First-principles data

With r²SCAN, we obtain for CdZn<sub>3</sub>P<sub>8</sub> (P1) a static k value of 10.1.

Calculations on PbGeTeO<sub>6</sub> (P312) with GGA-PBEsol yield a static k value of 17.5. In the lab, it shows a static permittivity of 21 (trigonal layered, ordered Ge/Te octahedra, ceramic, along c, 300 K, dielectric measurement).

With GGA-PBEsol, we obtain for ZrHf<sub>2</sub>S<sub>6</sub> (Cm) (uniaxial strain ∥ [100]: -1%) (remark: doubtful) a static k value of 36.6.

With GGA-PBEsol, we obtain for AlCuSeS (Pm) a static k value of 6.8.